Calculated properties

Sc3InS6 (Cmc21) by PET-MAD-S 1.6 (machine-learned potential) → heat of formation -1.77 eV per atom
CoAg₃ (Pm3̄m, cubic) by r²SCAN+rVV10 → N(E) within ~0.2 eV of EF 0.312 states/eV per atom, largest atomic spin magnetic moment 1.995 Bohr magnetons
ordered Zr₀.₇₅Ti₀.₂₅Se₂ (Cmmm, orthorhombic) by r2SCAN meta-GGA (remark: doubtful: the gap is so narrow that the bands may be crossed or inverted) → calculated smallest direct gap 0.193 eV
YbPd₃B (Pm3̄m, cubic) by r2SCAN meta-GGA → average volume per atom 15.6 Å3/atom; vs experiment: volume = 13.66 Å³/atom (diffraction)
BeMn₂Se₂Te (P3m1, trigonal) by SCAN0 (remark: not the ground state) → magnetization M 1.67 Bohr magnetons per atom
HfSnPt₂Se₈ (P2/m, monoclinic) by revTPSS (remark: doubtful: it includes the strain energy of another functional's geometry) → heat of formation -0.58 eV per atom
HfNi₃Si₄ (Pm, monoclinic) by PET-OMat-S (machine-learned potential) (remark: without LO-TO splitting) → highest Γ-point phonon frequency 422 cm-1
InGaAl8As4P6 (Pm), -1.5% biaxial strain in the (001) plane by GGA-PBEsol → orientationally averaged effective hole mass (harmonic average) 0.299 mₑ, energy difference ΔE with respect to the unstrained lattice 5.471 meV/atom, average of the two in-plane principal stresses (tension taken as positive) -2.691 GPa
AlN (Fm3̄m, cubic), ε = +1.5% along [001], all other strain components zero by r2SCAN meta-GGA → electron effective mass m* 0.39 mₑ
Ca2IrZnO6 (R3) by r2SCAN meta-GGA → average volume per atom 11.8 Å3/atom
ordered Hf₀.₅Ti₀.₅Cr₂ (Pmma, orthorhombic), ε_[100] = -1.5%, uniaxial by HSE06 hybrid DFT → N(E) within ~0.4 eV of EF 0.434 states/eV per atom, energy difference ΔE with respect to the unstrained lattice 2.031 meV/atom, longitudinal stress in uniaxial tension (+) or compression (−) -3.207 GPa
C₉H₉ClN₂O₂ (P1̄, triclinic), +2.4% isotropic strain within the (001) plane by r²SCAN+D3(BJ)-ATM → orientationally averaged effective hole mass (harmonic average) 2.748 mₑ, energy difference ΔE with respect to the unstrained lattice 0.507 meV/atom, average of the two in-plane principal stresses (tension taken as positive) 0.312 GPa
NbW₃S₂Se₆ (P6̄m2, hexagonal) by rev-vdW-DF2 → average volume per atom 20.3 Å3/atom
Ba₂In₂O₅ (Ima2, orthorhombic) by r2SCAN meta-GGA → lattice parameter a 16.71 Å, unit cell dimension b 6.144 Å, unit-cell parameter c 5.989 Å, density 6.311 g/cm^3, ⟨dNN⟩ 2.218 Å, shortest bond length from Ba to its first coordination sphere 2.645 Å; vs experiment: a = 16.754, b = 6.105, c = 5.973 Å (diffraction, on the paper's own axes)
B20 CoGe (P213), -1.2% biaxial strain in the (001) plane by PET-OMat-S (machine-learned potential) → energy difference ΔE with respect to the unstrained lattice 2.563 meV/atom, average of the two in-plane principal stresses (tension taken as positive) -2.810 GPa
Hf₄Zr₂FeAs₂ (Amm2, orthorhombic) by HSE06 hybrid DFT → average volume per atom 18.9 Å3/atom
AgPAsN (C2, monoclinic), C2-type order, 50% pairs of dissimilar atoms by rMS-RPBEl (remark: doubtful: it includes the strain energy of another functional's geometry) → heat of formation 0.27 eV per atom
CaPbSn₂O₆ (Pmm2, orthorhombic), pressurized to 3 GPa by HSE06@PBE → calculated E_gap 3.37 eV
NaAg₂InCl₆ (R3, rhombohedral) by r2SCAN meta-GGA → heat of formation -1.23 eV per atom
Zr₃In (P6₃/mmc, hexagonal) by MACE-MPA-0 (machine-learned potential) → heat of formation -0.24 eV per atom
Si₃Ge₆C (R3m, rhombohedral), ε_[0001] = -2%, uniaxial by GFN1-xTB (tight binding) → N(E) within ~0.2 eV of EF 0.117 states/eV per atom
CaPbTe₂ (P4/mmm, tetragonal) by optB88-vdW → c33 102.1 GPa, c44 10.99 GPa, Poisson's ratio from the Hill-averaged bulk and shear moduli 0.263, polycrystalline longitudinal sound velocity 3.306 km s⁻¹, shear sound speed (polycrystalline) 1.875 km s⁻¹, Debye temperature from elastic constants 191.5 K
LaYAl₂O₆ (Imm2, orthorhombic), pressurized to 12 GPa by rev-vdW-DF2 → calculated E_gap 4.07 eV
Ag₄TeSe₂ (P1, triclinic), ε = +2% along [100], all other strain components zero by GGA-PBEsol → N(E) within ~0.4 eV of EF 0.173 states/eV per atom, energy difference ΔE with respect to the unstrained lattice 1.592 meV/atom, longitudinal stress in uniaxial tension (+) or compression (−) 1.135 GPa